{"compound": "Y2NiAl2", "space_group": "Immm", "method": "r2SCAN", "average volume per atom [A^3/atom]": 20.9}
{"compound": "Hf2Rh2Au", "space_group": "P4/mbm", "method": "r2SCAN", "average volume per atom [A^3/atom]": 17.6}
{"compound": "SrNiRhAl5", "space_group": "Imm2", "method": "r2SCAN", "average volume per atom [A^3/atom]": 18.1}
{"compound": "CsV(C2O4)2·6H2O", "space_group": "C2/m", "method": "r2SCAN+U+rVV10", "average volume per atom [A^3/atom]": 10.3}
{"compound": "Sr3Au3Zn8", "space_group": "C2/m", "method": "r2SCAN", "average volume per atom [A^3/atom]": 20.1}
{"compound": "NiRhAs6", "space_group": "C2/m", "method": "r2SCAN", "average volume per atom [A^3/atom]": 18.7}
{"compound": "Y8Bi3Sb3", "space_group": "C2", "method": "r2SCAN+rVV10", "average volume per atom [A^3/atom]": 28.5}
{"compound": "TiVO4", "space_group": "P2/c", "method": "r2SCAN+U", "average volume per atom [A^3/atom]": 10.0}
{"compound": "BaRuGa3", "space_group": "Pm-3m", "method": "r2SCAN", "average volume per atom [A^3/atom]": 22.6}
{"compound": "NaOsO4", "space_group": "I4_1/a", "method": "r2SCAN", "average volume per atom [A^3/atom]": 13.6}
{"compound": "Y2As", "space_group": "Cmcm", "method": "r2SCAN+rVV10", "average volume per atom [A^3/atom]": 25.5}
{"compound": "ReO2Cl3", "space_group": "Pnnm", "method": "r2SCAN+rVV10", "average volume per atom [A^3/atom]": 20.5}
{"compound": "CuSbF5", "space_group": "C2/c", "method": "r2SCAN+U+rVV10", "average volume per atom [A^3/atom]": 14.1}
{"compound": "MnPd14Te", "space_group": "Amm2", "method": "r2SCAN", "average volume per atom [A^3/atom]": 15.3}
{"compound": "LaCm3O4Cl4", "space_group": "Amm2", "method": "r2SCAN", "average volume per atom [A^3/atom]": 18.5}
{"compound": "ScTaCo2", "space_group": "P4/mmm", "method": "r2SCAN", "average volume per atom [A^3/atom]": 15.1}
{"compound": "La6C2O3N", "space_group": "C2/m", "method": "r2SCAN", "average volume per atom [A^3/atom]": 18.7}
{"compound": "Cs8Ni3O8", "space_group": "C2/m", "method": "r2SCAN+U+rVV10", "average volume per atom [A^3/atom]": 25.7}
{"compound": "CsK2TcO4", "space_group": "I-42m", "method": "r2SCAN", "average volume per atom [A^3/atom]": 21.0}
{"compound": "TaMn2Pt3", "space_group": "P4/mmm", "method": "r2SCAN", "average volume per atom [A^3/atom]": 15.2}
{"compound": "AgSnH2F8", "space_group": "P-1", "method": "r2SCAN+rVV10", "average volume per atom [A^3/atom]": 11.9}
{"compound": "CsGa3", "space_group": "I-4m2", "method": "r2SCAN", "average volume per atom [A^3/atom]": 26.0, "measured": "volume = 26.96 Å³/atom (diffraction)"}
{"compound": "Hf2AlGe4", "space_group": "P-4m2", "method": "r2SCAN", "average volume per atom [A^3/atom]": 18.6}
{"compound": "yttrium hexacyanocobaltate(III)", "space_group": "P6_3/mmc", "method": "r2SCAN", "average volume per atom [A^3/atom]": 22.1}